Computed values

rigid-ion Morse (force field) gives manganese chromite (MnCr2O4) (I41md, no. 109) (+1.5% biaxial strain in the (100) plane) a volume of 11.2 Å³ per atom. When unstrained MnCr2O4 (Fd-3m) is measured, the volume is 10.72 Å³/atom (diffraction).

PBEsol gives GaAl2P3 (P3m1, no. 156) (-1.5% biaxial strain in the (11-20) plane) a volume of 19.9 Å³ per atom.